Q: What does r2SCAN give for TaWMo4 (Cmme) (2 + 2 superlattice)?
A: The formation energy is -0.05 eV per atom.

Q: What does LDA give for CeLaTa2Se2 (P4mm)?
A: The DOS within ~0.4 eV of EF is 1.544 states/eV per atom.

Task: estimate the HSE06@PBE result for PdBr2 (C2/c).
Answer: theoretical energy gap 1.75 eV

Q: What does PBEsol give for GeSnO4 (P21/m)?
A: The formation energy is -1.63 eV per atom.

Task: estimate the MACE-MPA-0 (machine-learned potential) result for Sn2Si2CGe3 (Pmm2).
Answer: formation energy 0.24 eV per atom

Task: estimate the PBEsol result for SrZnF4 (P4/mmm).
Answer: calculated density 4.873 g/cm^3, average nearest-neighbor distance ⟨dNN⟩ 2.276 Å, lattice parameter a 3.766 Å, lattice parameter c 5.502 Å and average distance from Zn to its 8 nearest neighbors 2.246 Å

Task: estimate the PBE result for CdMgZn2Se2S2 (P-42m) (2/2 SL).
Answer: calculated density 4.231 g/cm^3, average nearest-neighbor distance ⟨dNN⟩ 2.459 Å, lattice parameter a 5.747 Å, lattice parameter c 11.63 Å, average distance from Se to its 4 nearest neighbors 2.547 Å and average distance from S to its 4 nearest neighbors 2.456 Å

Q: What does PBE give for Pb4C2SnGe (P3m1) (2 + 2 superlattice)?
A: The calculated density is 8.434 g/cm^3, the average nearest-neighbor distance ⟨dNN⟩ is 2.484 Å, the lattice parameter a is 3.681 Å, the lattice parameter c is 35.03 Å, the average distance from Ge to its 4 nearest neighbors is 3.083 Å and the average distance from Sn to its 4 nearest neighbors is 3.393 Å.

Task: estimate the optB86b-vdW result for zinc-blende gallium antimonide (F-43m).
Answer: theoretical energy gap 0.00 eV
Experimentally, GaSb (F-43m) has a band gap of 0.7 eV (zincblende, 300 K).

Task: estimate the PBE+D3(BJ) result for a sheet of CoO2.
Answer: DOS within ~0.2 eV of EF 0.713 states/eV per atom, spin polarization around the Fermi energy -86.77 % and highest spin moment of any atom 0.763 μB

Task: estimate the LDA result for scandium mononitride (Fm-3m).
Answer: average volume per atom 10.9 Å3/atom
Measurements on it find a volume of 11.39 Å³/atom (diffraction).

Task: estimate the LDA result for a sheet of TaS2 (two layers, parallel, S over S).
Answer: work function Φ 5.34 eV

Task: estimate the MACE-MPA-0 (machine-learned potential) result for Fe2PtB3 (Cmcm) (remark: not the ground state; doubtful: it relaxed to a cell whose proportions differ from the given one's by over 8%).
Answer: bulk elastic modulus 241 GPa

Task: estimate the HSE06@PBE result for a two-dimensional structure of Bi2Se2Te (2L, parallel, top-layer Se over bottom-layer Te).
Answer: theoretical smallest direct gap 1.295 eV

Q: What does HSE06 give for a sheet of Sb2Se2Te (two layers, turned 180°, Se over Sb) (remark: doubtful)?
A: The valence band maximum below the vacuum level is 4.67 eV.

Task: estimate the PBEsol result for Pt2NiPdGe4 (Pm) (2/2 SL) (remark: doubtful: it includes the strain energy of another functional's geometry).
Answer: formation energy -0.46 eV per atom

Q: What does PBE give for body-centered cubic molybdenum?
A: The DOS within ~0.4 eV of EF is 0.656 states/eV per atom, the directionally averaged bare plasma frequency is 8.839 eV and the directionally averaged resistivity–mean free path product is 5.829 10⁻¹⁶ Ω m².
When Mo (Im-3m) is measured, the plasma energy is 7.46 eV (by Drude fit to optical constants). When Mo (Im-3m) is measured, the product of resistivity and mean free path is 7.7 10⁻¹⁶ Ω m² (film, 295 K, by Fuchs' model, Fuchs-Sondheimer fit of resistivity against thickness).

Q: What does PBEsol0 give for LaScLu2O6 (P3m1) (1/1 SL)?
A: The theoretical energy gap is 5.92 eV.

Task: estimate the Stillinger-Weber (force field) result for Cd3ZnS2TeSe (Pm) (1/1 SL).
Answer: bulk elastic modulus 60 GPa

Task: estimate the PBE result for Ir4NiCu3 (P2).
Answer: average volume per atom 13.3 Å3/atom

Q: What does PBEsol give for MnP-type palladium monosilicide?
A: The calculated density is 7.681 g/cm^3, the average nearest-neighbor distance ⟨dNN⟩ is 2.434 Å, the lattice parameter a is 5.587 Å, the b lattice parameter is 3.419 Å, the lattice parameter c is 6.088 Å and the average distance from Pd to its 10 nearest neighbors is 2.653 Å.
Experimentally, it has a density of 7.76 g/cm³ (MnP type) and a = 5.65, b = 3.4, c = 6.15 Å (powder, X-ray diffraction, on the paper's own axes).

Q: What does LDA give for a two-dimensional structure of InGaS2 (2L, parallel, top-layer S over bottom-layer Ga)?
A: The theoretical energy gap is 1.25 eV.

Task: estimate the PBE+D3(BJ) result for a sheet of PtS2 (two layers, parallel, S over Pt).
Answer: theoretical smallest direct gap 1.463 eV

Task: estimate the PET-MAD-S 1.6 (machine-learned potential) result for PtPdTe2Se2 (P2/m) (1/1 SL).
Answer: average volume per atom 23.5 Å3/atom

Q: What does PBEsol give for Fe2NiPtB4 (Pm) (2 + 2 superlattice)?
A: The average volume per atom is 8.4 Å3/atom.

Task: estimate the r2SCAN result for Pd2GeSi (Pmc21).
Answer: DOS within ~0.4 eV of EF 0.259 states/eV per atom

Q: What does MACE-MPA-0 (machine-learned potential) give for Cu4O2SeS (P2) (1/1 SL) (remark: doubtful)?
A: The Hill shear modulus is 10.09 GPa, the Young's modulus E in the Hill approximation is 29.11 GPa, the Poisson's ratio (Hill) is 0.443, the longitudinal acoustic velocity (polycrystalline average) is 4.189 km/s, the isotropic aggregate VS is 1.339 km/s and the Debye characteristic temperature from elastic data is 185.5 K.

Task: estimate the PW91 result for BaLaSi4 (P6/mmm).
Answer: DOS within ~0.4 eV of EF 0.574 states/eV per atom

Task: estimate the PBE result for Be2YNbGe2 (P-3m1).
Answer: DOS within ~0.4 eV of EF 0.246 states/eV per atom

Q: What does EAM (force field) give for PdPtAu2 (P-6m2) (3/3 SL)?
A: The average volume per atom is 16.0 Å3/atom.

Task: estimate the r2SCAN result for thorium nitride chloride (P4/nmm).
Answer: average volume per atom 19.5 Å3/atom

Q: What does PBE give for ZnMnSe2 (P3m1)?
A: The net magnetic moment μ is 1.25 μ_B/atom.